Calculations on CsRbSnCl6 (No. 216) with DFT-LDA yield a V/N of 27.0 A^3/atom.
With PET-OMat-S (machine-learned potential), we obtain for Bi4GaAlSb6 (No. 6) a V/N of 33.1 A^3/atom.
With MACE-MPA-0 (machine-learned potential), we obtain for Ga2NP (No. 115) a V/N of 16.1 A^3/atom.
Calculations on TaNbP2 (No. 12) with MACE-MPA-0 (machine-learned potential) yield a V/N of 16.3 A^3/atom.
Calculations on Re2Ag (No. 65) with DFT (PBE) yield a V/N of 15.5 A^3/atom.
In the lab, CdCl2 (R-3m) shows a volume of 24.94 Å³/atom (diffraction). With r2SCAN+rVV10, we obtain for CdCl2 (Ibam) a V/N of 26.7 A^3/atom.
With PET-OMAD-S (machine-learned potential), we obtain for Zr8Mo4CN3 (P-3m1) (at 4 GPa) a V/N of 15.2 A^3/atom.
With DFT (PBEsol), we obtain for Ta5NbC3 (Cm) (-3% biaxial strain in the (100) plane) a V/N of 13.1 A^3/atom.
With DFT (PBEsol), we obtain for Ca3Zr3Sn2C2 (No. 115) (ε_biax = -0.5% in the (100) plane) a V/N of 20.4 A^3/atom.
In the lab, unstrained Ba2ZrO4 (I4/mmm) shows a volume of 17.16 Å³/atom (diffraction). Calculations on Ruddlesden-Popper Ba2ZrO4 (uniaxial strain ∥ [110]: +3%) with PET-OMAD-S+D3(BJ) (machine-learned potential) yield a V/N of 16.5 A^3/atom.
Calculations on Cd2ZnS2Se (No. 156) with Stillinger-Weber (force field) yield a V/N of 23.8 A^3/atom.
With MACE-MPA-0 (machine-learned potential), we obtain for BiSbO2S2 (Cmmm) a V/N of 19.7 A^3/atom.
Calculations on PtPdSi2 (Pmc21) (+2.4% biaxial strain in the (010) plane) with DFT (PBE) yield a V/N of 15.6 A^3/atom.
Experiment gives unstrained LuB2 (P6/mmm) a volume of 11.26 Å³/atom (diffraction). With DFT (PBEsol), we obtain for AlB2-type LuB2 (ε_biax = -1.5% in the (0001) plane) a V/N of 10.7 A^3/atom.
With DFT (PBE), we obtain for CaFe2Ni3As3 (No. 63) a V/N of 14.9 A^3/atom.
In the lab, PtS2 (P-3m1) shows a volume of 18.26 Å³/atom (diffraction). Calculations on PtS2 (No. 164) with PBE+D3(BJ) yield a V/N of 17.3 A^3/atom.